Computed values

[HSE06] HgNa2O2, (110)-oriented film, film thickness ~7 Å: electron affinity = 2.4 eV
[PBEsol] W2Ga5, (100) film, about 14 Å thick, with Al for the outermost Ga: mean distance to the nearest neighbour = 2.635 Å, height between the outermost atoms = 12.81 Å, distance from a replaced site to the nearest atom of the rest of the film = 2.540 Å
[PBE] SnGe (C2/m), (100) surface, 5.4 Å film (remark: doubtful): density of states within about 0.2 eV of the Fermi level = 0.436 states/eV per atom
[MACE-MPA-0 (machine-learned potential)] Co8NbTi2W (Pmm2, No. 25), neutral Ti vacancy (next to 12 Co, 2 Ti and 2 W), 24-site supercell, all Δμ = 0 relative to the elemental phases: formation energy = 3.5 eV
[WC] CoFe (Cmmm, No. 65), (100) facet, thickness t = 8.3 Å: density of states within about 0.2 eV of the Fermi level = 1.044 states/eV per atom, spin polarisation near the Fermi level = -72.36 %, largest spin moment on one atom = 2.784 μB
[LDA] hexagonal molybdenum ditelluride, neutral Mo-on-Te antisite defect, (0001) biaxial strain ε = -2%, 24-atom cell, Te-rich limit (remark: doubtful: it includes the strain energy of another functional's geometry): formation energy = 5.0 eV
[LDA+SOC] ScRu, (110) film, about 9 Å thick, with Nb for the outermost Sc: density of states within about 0.2 eV of the Fermi level = 0.781 states/eV per atom
[LDA] Au2Ga2In (P63/mmc, No. 194), (0001) facet, thickness t = 19.7 Å: work function = 4.3 eV
[PBEsol] lutetium (P63/mmc, No. 194): volume = 28 Å³ per atom [lab value: volume 29.50 Å³/atom (diffraction)]
[rev-vdW-DF2] CsCNS (Pnma), (100) surface, 11.9 Å film: ionization potential = 5.4 eV
[PBEsol] Si4TiW (F222, No. 22): volume = 14 Å³ per atom
[r2SCAN+D3(BJ)] Mo2NbS8W (Pmm2, No. 25), neutral Li at an interstitial site, 24-site supercell, all Δμ = 0 relative to the elemental phases (remark: doubtful: the cells may differ in a second way, such as a distortion that only some of them made, so their differences needn't come from the stated change): formation energy = -2.4 eV
[r2SCAN] LiNbO3 (C2/c): static dielectric constant = 20 [lab value: LiNbO3 (R3c): static permittivity 28 (single crystal, along polar axis)]
[PET-MAD-S 1.6 (machine-learned potential)] Mg5S4Te (R-3m, No. 166), neutral Cu at an interstitial site, 30-site supercell, all Δμ = 0 relative to the elemental phases: formation energy = 1.5 eV
[CHGNet 0.3.0 (machine-learned potential)] TiPdGe (P-62m), (10-10) surface, 13.2 Å film: surface energy = 0.9 J/m²
[r2SCAN+D3(BJ)] InSb3Te6 (Cm, No. 8) (remark: doubtful): density of states within about 0.2 eV of the Fermi level = 0.060 states/eV per atom
[PBE] O9Pb2SrTi3 (P4mm, No. 99), substitutional vanadium on the Ti site (site 1 of 3), 8.33% V doping: net spin moment of the cell = 0.916 μB
[PBEsol+U] perovskite calcium manganite (Pnma, No. 62) (remark: not the ground state): largest spin moment on one atom = 2.782 μB [lab value: ordered moment 2.7 μB (perovskite, for Mn, 97% of Mn as Mn4+)]
[PBE] NiPtGeSi (Pmn21), (100) surface, 3.6 Å film (remark: doubtful: it includes the strain energy of another functional's geometry): surface energy = 1.1 J/m²
[PBE+D3(BJ)] TaW3S8 (P-6m2), Sb substituting for S (site 1 of 4), 12.5% Sb: lattice constant a = 3.185 Å, lattice constant c = 24.82 Å, mean distance from the doped site to its 3 nearest neighbours = 2.904 Å, change in volume per atom = 2.491 %
[PBE] L12 FeNi3 (Pm-3m, No. 221), (111) facet, thickness t = 6.1 Å (remark: doubtful): spin polarisation near the Fermi level = -55.39 %
[PBEsol] Al4AsP3 (Cm, No. 8): volume = 21 Å³ per atom
[PBEsol] Al2C4Ta3Zr3 (P-3m1, No. 164), substitutional N on the C site (site 2 of 2), 8.33% N doping: density of states within about 0.4 eV of the Fermi level = 0.317 states/eV per atom
[r2SCAN] O5TaV (P21/m, No. 11), (001) facet, thickness t = 12.4 Å: electron affinity = 5.4 eV